{"formula": "CAl4Cl6O", "sg": "R3m", "case": "under 1 GPa pressure", "xc": "HSE06+D3", "a-axis length [angstrom]": 12.31, "unit-cell parameter c [angstrom]": 6.917, "volumetric mass density [g cm⁻³]": 1.914, "mean distance to the closest neighbouring atom [angstrom]": 1.944, "shortest O–neighbor distance in the first coordination shell [angstrom]": 1.132, "first-shell O bond distance (max.) [angstrom]": 1.132}
{"formula": "YNiSb", "sg": "F-43m", "xc": "r2SCAN", "a-axis length [angstrom]": 6.331, "volumetric mass density [g cm⁻³]": 7.049, "mean distance to the closest neighbouring atom [angstrom]": 2.742, "shortest Ni–neighbor distance in the first coordination shell [angstrom]": 2.742, "first-shell Ni bond distance (max.) [angstrom]": 2.742, "expt.": "a = 6.312 Å (diffraction)"}
{"formula": "Pd3Pt2Ni3", "sg": "R3m", "case": "at 16 GPa", "xc": "PBEsol", "a-axis length [angstrom]": 2.637, "unit-cell parameter c [angstrom]": 50.06, "volumetric mass density [g cm⁻³]": 14.63, "mean distance to the closest neighbouring atom [angstrom]": 2.543, "shortest Pt–neighbor distance in the first coordination shell [angstrom]": 2.539, "first-shell Pt bond distance (max.) [angstrom]": 2.745}
{"formula": "TaPd", "sg": "P4/mmm", "xc": "r2SCAN", "a-axis length [angstrom]": 2.798, "unit-cell parameter c [angstrom]": 4.099, "volumetric mass density [g cm⁻³]": 14.87, "mean distance to the closest neighbouring atom [angstrom]": 2.798}
{"formula": "MnFePtNi5", "sg": "Amm2", "case": "under uniaxial strain of +1% in the [100] direction", "xc": "PBEsol", "a-axis length [angstrom]": 3.597, "b-axis length [angstrom]": 7.134, "unit-cell parameter c [angstrom]": 7.135, "volumetric mass density [g cm⁻³]": 10.87, "mean distance to the closest neighbouring atom [angstrom]": 2.463, "shortest Pt–neighbor distance in the first coordination shell [angstrom]": 2.507}
{"formula": "Hg3BiI3", "sg": "Pm", "case": "-3% uniaxial strain along [010]", "xc": "r2SCAN", "a-axis length [angstrom]": 7.637, "b-axis length [angstrom]": 4.982, "unit-cell parameter c [angstrom]": 7.678, "volumetric mass density [g cm⁻³]": 6.957, "mean distance to the closest neighbouring atom [angstrom]": 2.849, "shortest Hg–neighbor distance in the first coordination shell [angstrom]": 2.764}
{"formula": "Ni2AuZn", "sg": "I4/mmm", "case": "under biaxial strain of -2.25% in the (001) plane", "xc": "r2SCAN", "a-axis length [angstrom]": 3.751, "unit-cell parameter c [angstrom]": 7.250, "volumetric mass density [g cm⁻³]": 12.37, "mean distance to the closest neighbouring atom [angstrom]": 2.608, "shortest Zn–neighbor distance in the first coordination shell [angstrom]": 2.608, "first-shell Zn bond distance (max.) [angstrom]": 2.652}
{"formula": "CsCl-type VRu", "case": "under uniaxial strain of +2.4% in the [111] direction", "xc": "r2SCAN", "a-axis length [angstrom]": 2.995, "volumetric mass density [g cm⁻³]": 9.399, "mean distance to the closest neighbouring atom [angstrom]": 2.576, "shortest Ru–neighbor distance in the first coordination shell [angstrom]": 2.576, "first-shell Ru bond distance (max.) [angstrom]": 2.648, "average strain perpendicular to the loading direction [%]": -0.760, "expt.": "unstrained VRu (Pm-3m): a = 3 Å (diffraction)"}
{"formula": "BiIn2SbTe6", "sg": "Cm", "xc": "r2SCAN+D3(BJ)", "a-axis length [angstrom]": 20.74, "b-axis length [angstrom]": 4.290, "unit-cell parameter c [angstrom]": 7.415, "volumetric mass density [g cm⁻³]": 6.730, "mean distance to the closest neighbouring atom [angstrom]": 2.968, "interaxial angle β in the conventional cell [deg]": 97.35}
{"formula": "Ru2AgCu3", "sg": "Amm2", "case": "under uniaxial strain of +3% in the [001] direction", "xc": "r2SCAN", "a-axis length [angstrom]": 4.397, "b-axis length [angstrom]": 2.492, "unit-cell parameter c [angstrom]": 14.81, "volumetric mass density [g cm⁻³]": 10.25, "mean distance to the closest neighbouring atom [angstrom]": 2.492, "shortest Cu–neighbor distance in the first coordination shell [angstrom]": 2.492}
{"formula": "NbPtS3Se", "sg": "P3m1", "xc": "r2SCAN+rVV10", "a-axis length [angstrom]": 3.494, "unit-cell parameter c [angstrom]": 11.38, "volumetric mass density [g cm⁻³]": 6.393, "mean distance to the closest neighbouring atom [angstrom]": 2.454}
{"formula": "Nb2MnAu9", "sg": "P4/mmm", "xc": "PBEsol", "a-axis length [angstrom]": 4.134, "volumetric mass density [g cm⁻³]": 16.27, "mean distance to the closest neighbouring atom [angstrom]": 2.871}